formula  space group  case  observed  theory  atomic volume [Å³/atom]
hexagonal WP  P-6m2  -  WP (Pnma): volume 14.39 Å³/atom (diffraction)  r²SCAN+SOC  14.4
monoclinic CSi2N4  P2_1/m  under uniaxial strain of +1% in the [010] direction  -  DFT (PBEsol)  9.1
Ga2MoO6  P42/mnm  -  -  DFT (PBE)  10.7
orthorhombic TiSrO3  Amm2  at 6 GPa  TiSrO3 (Pm-3m) at ambient pressure: volume 11.91 Å³/atom (diffraction)  DFT (PBEsol)  11.5
anhydrite (CaSO4)  Cmcm  under uniaxial strain of -0.8% in the [100] direction  unstrained CaSO4 (Cmcm): volume 12.73 Å³/atom (diffraction)  MACE-MPA-0 (machine-learned potential)  13.1
orthorhombic AlB5N6  Amm2  -  -  rev-vdW-DF2  9.6
orthorhombic B3Sb2As  Imm2  -  -  DFT-LDA  16.0
tetragonal ZnIr2B2  I4/mmm  -1.2% (001) biaxial strain  unstrained ZnIr2B2 (I4/mmm): volume 11.08 Å³/atom (diffraction)  DFT (PBE)  11.2
trigonal Ga2InP3  P3m1  at 8 GPa  -  SevenNet-l3i5 (machine-learned potential)  20.4
tetragonal AlGaP2  P-4m2  -  -  DFT (PBEsol)  20.3
CuGaSSe  P3m1  +0.75% uniaxial strain along [0001]  -  DFT (PBEsol)  20.3
hexagonal MoN  P6_3/mmc  -1.6% (10-10) biaxial strain  unstrained MoN (P63mc): volume 10.01 Å³/atom (diffraction)  DFT (PBE)  9.9
tetragonal TiWGe2Si2  P4mm  -  -  MACE-MPA-0 (machine-learned potential)  14.6
rhombohedral SnCuO3  R32  -  -  r2SCAN meta-GGA  11.3
rock salt RbBr  Fm-3m  at 1 GPa  RbBr (Fm-3m) at ambient pressure: volume 40.65 Å³/atom (diffraction)  DFT-LDA  35.5
cubic GaV6Si  Pm-3  +3% (001) biaxial strain  -  DFT (PBE)  13.9